{"formula": "Sn3O4 (tritin tetroxide)", "sg": "P21/c, No. 14", "case": "substitutional palladium on the tin site (PdSn) (6-fold site), 1 in 12", "measured": "Sn3O4 (P21/c): band gap 2.46 eV (powder, nanostructure, UV-vis diffuse reflectance)", "xc": "GW (G₀W₀@PBE)", "calculated largest gap near EF [eV]": 1.757, "calculated E_gap (HOMO-LUMO) [eV]": 1.757}
{"formula": "CaMnGe2O7", "sg": "C2, No. 5", "case": "neutral manganese on the germanium site (MnGe), 33-atom cell", "xc": "DD-PBE0", "calculated largest gap near EF [eV]": 2.334, "calculated E_gap (HOMO-LUMO) [eV]": 2.334, "total magnetic moment per cell [μB]": 12, "maximum local spin moment [μB]": 2.765}
{"formula": "As2SSe2", "sg": "C2/m, No. 12", "case": "substitutional antimony on the arsenic site (SbAs) (6-fold site), 1 in 12", "measured": "undoped As2SSe2 (amorphous): optical gap 1.62 eV (298 K, glass; edge at 15% transmission, 0.178 cm thick (absorption about 8 cm-1), optical transmission)", "xc": "HSE06+D3(BJ)", "calculated largest gap near EF [eV]": 1.047, "calculated E_gap (HOMO-LUMO) [eV]": 1.047}
{"formula": "SnGe4SiN8", "sg": "F-43m, No. 216", "case": "neutral silicon on the germanium site (SiGe), 28-atom cell", "xc": "DFT-r2SCAN", "calculated largest gap near EF [eV]": 2.500, "calculated E_gap (HOMO-LUMO) [eV]": 2.500}
{"formula": "SbS2", "case": "substitutional selenium on the sulfur site (SeS) (next to 1 Sb) in a sheet, 1 in 20", "xc": "BLYP+D3", "remark": "doubtful: the cells may differ in a second way, such as a distortion that only some of them made, so their differences needn't come from the stated change", "calculated largest gap near EF [eV]": 1.625, "calculated E_gap (HOMO-LUMO) [eV]": 1.625}
{"formula": "Cd5ZnS2Se4", "sg": "Cm, No. 8", "case": "neutral cadmium vacancy (VCd) (site 3 of 5), 36-atom cell", "xc": "DFT-PBEsol", "calculated largest gap near EF [eV]": 0.926, "calculated E_gap (HOMO-LUMO) [eV]": 0.000}
{"formula": "Pb5Cd2Se2Te5", "sg": "Cm, No. 8", "case": "substitutional sulfur on the tellurium site (STe) (site 4 of 5), 1 in 15", "xc": "DFT-HSE06", "calculated largest gap near EF [eV]": 0.899, "calculated E_gap (HOMO-LUMO) [eV]": 0.899}
{"formula": "Mg3Cd3STe5", "sg": "P3m1", "case": "In substituting for Cd (next to 3 S and 1 Te), 1 in 12", "xc": "r2SCAN+D3(BJ)", "remark": "doubtful: the moment doesn't fit the electron count, so bands are partly filled on this k-mesh", "calculated largest gap near EF [eV]": 0.275, "calculated E_gap (HOMO-LUMO) [eV]": 0.000}
{"formula": "Cd4ZnS4Se", "sg": "Cm", "case": "neutral Se-on-Cd antisite (site 3 of 4), 30-atom cell", "xc": "r2SCAN+D4", "calculated largest gap near EF [eV]": 1.213, "calculated E_gap (HOMO-LUMO) [eV]": 1.213}
{"formula": "Cu2CdGeS2Te2", "sg": "Fmm2, No. 42", "xc": "LC-ωPBE+SOC", "calculated largest gap near EF [eV]": 5.425, "calculated E_gap (HOMO-LUMO) [eV]": 5.425}
{"formula": "ZnIn2SSe3", "sg": "P1, No. 1", "case": "neutral sulfur vacancy (VS), 35-atom cell", "xc": "DD-r2SCANH", "calculated largest gap near EF [eV]": 2.617, "calculated E_gap (HOMO-LUMO) [eV]": 2.617}
{"formula": "Na3BS3 (sodium orthothioborate)", "sg": "C2/c, No. 15", "case": "substitutional arsenic on the sulfur site (AsS) (site 2 of 2), 1 in 12", "xc": "DD-r2SCANH", "calculated largest gap near EF [eV]": 2.927, "calculated E_gap (HOMO-LUMO) [eV]": 2.927, "total magnetic moment per cell [μB]": 1, "maximum local spin moment [μB]": 0.256}
{"formula": "RbK2TeH", "sg": "P4/mmm, No. 123", "case": "substitutional cesium on the rubidium site (CsRb), 25% Cs", "xc": "M08-HX", "calculated largest gap near EF [eV]": 5.335, "calculated E_gap (HOMO-LUMO) [eV]": 5.335}
{"formula": "MnAlF5", "sg": "Cmcm, No. 63", "measured": "MnAlF5 (phase not stated): ordered moment 4.05 μB (for Mn, 1.2 K)", "xc": "DFT-HSE06", "calculated largest gap near EF [eV]": 5.794, "calculated E_gap (HOMO-LUMO) [eV]": 5.794, "maximum local spin moment [μB]": 4.405}
{"formula": "CsB2TaO6", "sg": "Pmn21, No. 31", "case": "substitutional rhenium on the tantalum site (ReTa), 1 in 4", "xc": "PBEsol0", "remark": "doubtful: the run may have ended in a false, metastable or unconverged electronic or spin state", "calculated largest gap near EF [eV]": 1.793, "calculated E_gap (HOMO-LUMO) [eV]": 0.000}
{"formula": "BeSe (beryllium selenide)", "sg": "P4/nmm, No. 129", "case": "neutral interstitial hydrogen (H_i), 64-atom cell", "measured": "undoped BeSe (F-43m): band gap 4.0 eV", "xc": "HSE06+D3(BJ)", "calculated largest gap near EF [eV]": 2.690, "calculated E_gap (HOMO-LUMO) [eV]": 2.690, "total magnetic moment per cell [μB]": 1, "maximum local spin moment [μB]": 0.644}
{"formula": "chalcopyrite cadmium tin phosphide", "sg": "I-42d, No. 122", "case": "substitutional bismuth on the cadmium site (BiCd), 1 in 8", "measured": "undoped CdSnP2 (I-42d): band gap 1.2 eV", "xc": "DFT-HSE06", "calculated largest gap near EF [eV]": 0.303, "calculated E_gap (HOMO-LUMO) [eV]": 0.000}
{"formula": "MgB4 (magnesium tetraboride)", "sg": "Pnma, No. 62", "case": "substitutional strontium on the magnesium site (SrMg), 1 in 8", "xc": "optB86b-vdW", "calculated largest gap near EF [eV]": 0.323, "calculated E_gap (HOMO-LUMO) [eV]": 0.323}
{"formula": "Al3P2Sb", "sg": "Imm2", "xc": "DFT-r2SCAN", "calculated largest gap near EF [eV]": 1.019, "calculated E_gap (HOMO-LUMO) [eV]": 1.019}
{"formula": "Cd2Zn4SeTe5", "sg": "P1, No. 1", "xc": "DFT-PBEsol", "calculated largest gap near EF [eV]": 0.508, "calculated E_gap (HOMO-LUMO) [eV]": 0.508}
{"formula": "SnGe3Te4", "sg": "R3m", "case": "Bi substituting for Sn, 1 in 4", "xc": "DFT-HSE06", "calculated largest gap near EF [eV]": 0.250, "calculated E_gap (HOMO-LUMO) [eV]": 0.000}
{"formula": "CuInW2O8", "sg": "P2, No. 3", "case": "neutral tungsten self-interstitial (W_i), 24-atom cell", "xc": "HSE12", "calculated largest gap near EF [eV]": 1.570, "calculated E_gap (HOMO-LUMO) [eV]": 1.570, "total magnetic moment per cell [μB]": 2, "maximum local spin moment [μB]": 1.485}
{"formula": "hexagonal InGaO3", "case": "substitutional aluminum on the gallium site (AlGa), 25% Al", "measured": "undoped InGaO3 (β-Ga2O3 type, C2/m): band gap 3.3 eV (approximate)", "xc": "B3LYP", "calculated largest gap near EF [eV]": 3.401, "calculated E_gap (HOMO-LUMO) [eV]": 3.401}
{"formula": "cassiterite (tin dioxide)", "case": "substitutional rhodium on the tin site (RhSn), 1 in 16", "measured": "undoped SnO2 (tetragonal, P42/mnm): band gap 3.54 eV (300 K)", "xc": "DD-r2SCANH", "calculated largest gap near EF [eV]": 3.132, "calculated E_gap (HOMO-LUMO) [eV]": 3.132, "total magnetic moment per cell [μB]": 1, "maximum local spin moment [μB]": 0.677}